Calculated properties

PBE gives the (100) facet of Mg2N4SiSn in I-4 (7.1 Å thin film) a work function Φ of 5.11 eV.
PBE gives the (110) facet of GeTe4Zr in Cmc2_1 (7.7 Å thin film) an ionization potential of 4.74 eV.
SevenNet-0 (machine-learned potential) predicts that the (100) facet of AgAu3Pd2 in C2/m (4.6 Å thin film) has a surface formation energy of 0.97 J/m^2.
PBE predicts that a neutral Pt-site vacancy (site 2 of 3) in GePdPt in P1 (27-atom supercell) has an electronic density of states near the Fermi level (within about 0.4 eV) of 0.252 states/eV per atom.
RPBE predicts that AgAu in P4/mmm has a bulk elastic modulus of 97 GPa.
LDA (VWN) gives CrBr3 in R-3 a maximum local spin moment of 2.811 Bohr magnetons. As measured, it has an ordered moment of 2.83 μB (rhombohedral BiI3 type, for Cr, polarized neutron diffraction).
PBE predicts that the (110) facet of CrO4Ta in I4_1md (4.7 Å thin film) (remark: doubtful: it includes the strain energy of another functional's geometry) has a surface formation energy of 1.06 J/m^2.
PBE+D3(BJ) predicts that Sb substituting for Se in Se in P3121 (1 in 27) has a length of lattice vector a of 4.049 Å, a unit-cell parameter c of 5.140 Å, a mean distance between the dopant and its 2 nearest neighbours of 2.657 Å and a per-atom volume change ΔV/V0 of -0.470 %.